Simulation summary

ScCdCuS3 (#8) was studied in PBEsol, where its volume per atom equals 21.6 A^3/atom. Within OFR2, AlZnAsTe (#160) is found to have a volume per atom of 25.1 A^3/atom. Within PBEsol, AuKSe2 (#127) (-3% equibiaxial strain in (100)) is found to have a volume per atom of 26.2 A^3/atom. As measured, unstrained AuKSe2 (P4/mbm) has a volume of 27.16 Å³/atom (diffraction). Cd2Zn3S2Se3 (Imm2) (+1.5% biaxial strain in the (001) plane) was studied in PBEsol, where its volume per atom equals 23.4 A^3/atom.